Calculated properties

GLLB-SC run on CaCN2 (R-3m) finished: theoretical smallest direct gap = 7.365 eV
GW (G₀W₀@PBE) run on SiC (P3m1, No. 156) finished: theoretical smallest direct gap = 3.108 eV; vs experimental value: SiC (3C, F-43m): smallest direct gap 6.0 eV (298 K)
PBE0@PBE run on ZnSe, +2% (001) biaxial strain finished: theoretical smallest direct gap = 2.940 eV; vs experimental value: unstrained ZnSe (F-43m): band gap 2.67 eV (300 K, direct)
HSE run on antifluorite Li₂Te, pressure: 1.5 GPa finished: theoretical smallest direct gap = 4.200 eV
HSE06@PBE run on cristobalite-type BPO₄ (I4̄, No. 82), biaxially strained by +3% in the (100) plane, cell otherwise fixed finished: theoretical smallest direct gap = 9.287 eV
GGA-PBEsol run on CuAlTe₂ (R3̄m, No. 166) (remark: doubtful: the gap is so narrow that the bands may be crossed or inverted) finished: theoretical smallest direct gap = 0.946 eV; vs experimental value: CuAlTe2 (I-42d): band gap 2.06 eV
GGA-PBEsol run on CdPbSe₂ (P4̄m2, No. 115) finished: theoretical smallest direct gap = 1.057 eV
HSE06@PBE run on CdS (P6₃mc, No. 186) finished: theoretical smallest direct gap = 2.081 eV; vs experimental value: CdS (sphalerite, F-43m): band gap 2.4 eV
PBE+D3(BJ) run on ZnBr₂ (R3̄m, No. 166) finished: theoretical smallest direct gap = 3.262 eV
GGA-PBEsol run on wurtzite ZnO (P63mc), -1.5% biaxial strain in the (0001) plane finished: theoretical smallest direct gap = 0.698 eV; vs experimental value: unstrained ZnO (P63mc): band gap 3.34 eV
GW (G₀W₀@PBEsol) run on CdTe, pressure: 2 GPa finished: theoretical smallest direct gap = 1.552 eV; vs experimental value: CdTe (cubic, F-43m) at ambient pressure: band gap 1.44 eV (direct)
HSE06@PBE run on MgCdTe₂ (P3m1, No. 156) finished: theoretical smallest direct gap = 2.091 eV
HSE run on B₃N₂As (I4̄m2, No. 119), +0.8% (001) biaxial strain finished: theoretical smallest direct gap = 1.950 eV
DFT-LDA run on B₂AsSb (R3m, No. 160), +3% [0001] uniaxial strain finished: theoretical smallest direct gap = 1.808 eV
GGA-PBEsol run on cubic perovskite CsCaBr₃ finished: theoretical smallest direct gap = 4.652 eV
PBE0@PBE run on GaAl₃N₄ (P4̄m2, No. 115) finished: theoretical smallest direct gap = 5.244 eV; vs experimental value: Al0.75Ga0.25N (alloy, wurtzite, P63mc): band gap 5.25 eV (film, 300 K, deep-UV photoluminescence)
PBE0 run on zinc blende AlP (F4̄3m, No. 216), pressure: 1.5 GPa finished: theoretical smallest direct gap = 5.061 eV; vs experimental value: AlP (F-43m) at ambient pressure: smallest direct gap 3.62 eV (experimental value from Madelung's handbook)
r²SCAN run on w-BN (P6₃mc, No. 186), -2.4% (101̄0) biaxial strain finished: theoretical smallest direct gap = 8.580 eV; vs experimental value: BN (hexagonal (layered), P63/mmc): smallest direct gap 6.42 eV (film, 300 K, photocurrent excitation spectroscopy)
HSE run on GaBNP (P3m1, No. 156) finished: theoretical smallest direct gap = 1.455 eV
GGA-PBE run on wurtzite AlN (P63mc), at 3 GPa finished: theoretical smallest direct gap = 4.128 eV; vs experimental value: AlN (P63mc) at ambient pressure: band gap 6.1 eV
PW91 run on GaP, same cell size and shape as AlP finished: theoretical smallest direct gap = 1.704 eV; vs experimental value: unstrained GaP (zincblende, F-43m): smallest direct gap 2.8 eV (0 K)
HSE run on AlBN2 (P3m1), -1.2% biaxial strain in the (10-10) plane finished: theoretical smallest direct gap = 6.614 eV
HSE06@PBE run on NaSbF₆ (Fm3̄m, No. 225), -1.5% [111] uniaxial strain finished: theoretical smallest direct gap = 7.710 eV
HSE03 run on LiZnP (F4̄3m, No. 216) finished: theoretical smallest direct gap = 2.413 eV